First-principles data

orthorhombic MoSeTe [Pmn2₁, No. 31]
functional: PET-MAD-S 1.6+D3(BJ) (machine-learned potential)
atomic volume: 24.0 Å^3/atom

monoclinic yttrium gallium indium nitride (YGaInN₃) [Cc, No. 9]
functional: PBE
atomic volume: 15.1 Å^3/atom

rhombohedral lithium silver hydride (LiAgH₃) [R3c, No. 161]
functional: PBE
atomic volume: 9.6 Å^3/atom

tetragonal magnesium zinc oxide (MgZn₅O₆) [P-4m2, No. 115]
functional: PBE+D3(BJ)
atomic volume: 14.8 Å^3/atom

cubic magnesium cadmium oxide (Mg₃CdO₄) [P-43m, No. 215]
functional: MACE-MPA-0 (machine-learned potential)
atomic volume: 13.3 Å^3/atom

tetragonal SnRbCsBr₄Cl₂ [I-4m2, No. 119]
functional: SevenNet-0 (machine-learned potential)
atomic volume: 36.6 Å^3/atom

AlBP2 [P-4m2]
functional: LDA
atomic volume: 15.4 Å^3/atom

ZrSeS2 [Pm]
functional: PET-OMAD-S+D3(BJ) (machine-learned potential)
atomic volume: 20.2 Å^3/atom

orthorhombic PdNi₂TaTi₂Ge₃ [Amm2, No. 38]
functional: PET-OMat-S (machine-learned potential)
atomic volume: 14.7 Å^3/atom

diamond-cubic germanium
functional: PBE
atomic volume: 24.0 Å^3/atom
experiment: volume 22.64 Å³/atom (298 K, diffraction)

tetragonal TiHf₃CN₃ [P4mm, No. 99]
functional: PET-OMAD-S (machine-learned potential)
atomic volume: 11.2 Å^3/atom

rhombohedral scandium aluminum gallium oxide (Sc₄Al₃GaO₁₂) [R3, No. 146]
functional: SevenNet-l3i5 (machine-learned potential)
atomic volume: 10.5 Å^3/atom

tetragonal cadmium mercury telluride (CdHgTe₂) [P-4m2, No. 115]
functional: PET-MAD-S 1.6 (machine-learned potential)
atomic volume: 35.4 Å^3/atom

triclinic SnZrGe₂O₈ [P-1, No. 2]
functional: rigid-ion Morse (force field)
atomic volume: 10.1 Å^3/atom

orthorhombic intermetallic Ti₃Sn [Cmcm, No. 63]
functional: MACE-MPA-0 (machine-learned potential)
atomic volume: 17.9 Å^3/atom

Ta2W2CN3 [P3m1]
functional: PBEsol
atomic volume: 10.4 Å^3/atom

monoclinic GeSi₃ [P2/m, No. 10]
functional: revPBE
atomic volume: 21.6 Å^3/atom

orthorhombic BAlN₂ [Pmn2₁, No. 31]
functional: PET-OMat-S (machine-learned potential)
atomic volume: 8.1 Å^3/atom

alpha-quartz GeO2 [P3221]
functional: SevenNet-l3i5 (machine-learned potential)
atomic volume: 14.4 Å^3/atom
experiment: volume 13.53 Å³/atom (diffraction)

tetragonal Ga₃P₂As [I-4m2, No. 119]
functional: SevenNet-l3i5 (machine-learned potential)
atomic volume: 21.7 Å^3/atom

monoclinic Y₂SiGeO₇ [Cm, No. 8]
functional: MACE-MPA-0 (machine-learned potential)
atomic volume: 14.0 Å^3/atom

HgTe [F-43m]
functional: PBEsol
atomic volume: 34.5 Å^3/atom
experiment: volume 33.50 Å³/atom (diffraction)

rhombohedral Sb₂Se₂Te [R-3m, No. 166]
functional: MACE-MPA-0+D3(BJ) (machine-learned potential)
atomic volume: 27.9 Å^3/atom
experiment: Sb2Se2Te (R3m): volume 28.79 Å³/atom (diffraction)

monoclinic niobium(V) oxide (Nb₂O₅) [P2₁/m, No. 11]
functional: PET-OMat-S+D3(BJ) (machine-learned potential)
atomic volume: 13.0 Å^3/atom
experiment: Nb2O5 (C2/c): volume 11.91 Å³/atom (diffraction)